MgAt2 (P4_2/nmc, no. 137) / r2SCAN+D3(BJ) / volume per atom: 43.4 Å³/atom
Ti6N (P-31m, no. 162), +1% biaxial strain in the (0001) plane / GFN1-xTB (tight binding) / E_strained − E_unstrained: 2.823 meV atom⁻¹ / ⟨σ∥⟩ (tension positive): 2.701 GPa
YCu4In (F-43m, no. 216) / PBEsol / Voigt–Reuss–Hill shear modulus: 57.20 GPa / VRH-averaged elastic modulus E: 147.7 GPa / elastic stiffness coefficient c11: 177.9 GPa / elastic stiffness coefficient c12: 87.93 GPa / elastic stiffness coefficient c44: 67.18 GPa / ν_VRH: 0.291
Cs2SnHgBr6 (R-3), +3.6% biaxial strain in the (0001) plane, other dimensions held / evGW0@r2SCAN / calculated band gap: 1.33 eV
SrPd (R-3m, no. 166) / r2SCAN+SOC / heat of formation: -0.50 eV per atom
YAgSe2 (C2/m), +1% biaxial strain in the (010) plane, other dimensions held / LAK / calculated smallest valence-to-conduction band gap at the same k-point: 2.333 eV
Ca3Sn (Pm-3m, no. 221) / r2SCAN+SOC / volume per atom: 31.2 Å³/atom
InGaAl2P4 (Cm), -4.5% biaxial strain in the (001) plane, other dimensions held / r2SCAN / ⟨dNN⟩: 2.311 Å / smallest first-neighbour distance of indium: 2.443 Å / first-shell In bond distance (max.): 2.465 Å
Cs2RbBr3 (P-3m1, no. 164) / WC / calculated band gap: 4.25 eV
MgIn2SnAs4 (I-42m, no. 121) / HSE06 (remark: without LO-TO splitting) / highest Γ-point phonon frequency: 289 cm⁻¹
NaLaRuH6 (F-43m, no. 216) / PBEsol / heat of formation: -0.55 eV per atom
CuAg3Ge2S4Te2 (P1) / SG4 / volume per atom: 23.1 Å³/atom
Ti4RuAlN2 (P-6m2, no. 187) / PET-MAD-S 1.6 (machine-learned potential) / heat of formation: -1.27 eV per atom
TiTaCu (P4/nmm) / PBEsol / elastic stiffness coefficient c33: 244.5 GPa / elastic stiffness coefficient c44: 82.77 GPa / Drude ħω_p (rms average over x, y and z): 5.254 eV / intraband plasma energy for polarisation parallel to the basal plane: 5.950 eV / ħω_p,c: 3.462 eV / ⟨ρλ⟩ (orientational average): 7.720 10⁻¹⁶ Ω m²
fluorite-type HgF2 / LDA / volume per atom: 13.5 Å³/atom; vs lab value: volume = 14.17 Å³/atom (diffraction)
SiBr2Cl (C2/m, no. 12), at 1.5 GPa / rVV10 / calculated smallest valence-to-conduction band gap at the same k-point: 3.943 eV
Pt2RhAl (P4/mmm) / HISS / volume per atom: 14.1 Å³/atom
wurtzite BP (P63mc) / DD-r2SCANH / calculated band gap: 1.80 eV; vs lab value: BP (adamantine, F-43m): band gap = 2.0 eV (300 K)
Sc2O2S (P-3m1, no. 164) / TASK / orientationally averaged effective hole mass (harmonic average): 0.769 m_0
VFeF6 (R-3, no. 148), -1% biaxial strain in the (0001) plane / HSE12 (remark: doubtful) / calculated band gap: 3.52 eV
LaCoPoO6 (P312), +4.5% biaxial strain in the (0001) plane / r2SCAN / volume per atom: 14.1 Å³/atom
V2IrC (R3m, no. 160) / LDA / near-Fermi-level density of states (DOS, window half-width ≈ 0.2 eV): 0.625 states/eV per atom / mean Fermi velocity ⟨vF⟩: 2.993 10⁵ m/s
VMoN (P4/nmm, no. 129) / r2SCAN / D_calc: 8.088 g/cc / ⟨dNN⟩: 2.061 Å / unit-cell parameter a: 2.902 Å / cell parameter along the c axis: 7.844 Å / average distance from the V site to its 5 nearest neighbors: 2.071 Å
La4Se3O4 (Amm2, no. 38), -2.4% biaxial strain in the (010) plane, other dimensions held / HSE06 / calculated band gap: 1.88 eV; vs lab value: unstrained La4Se3O4 (Amm2): band gap = 1.89 eV (diffuse reflectance)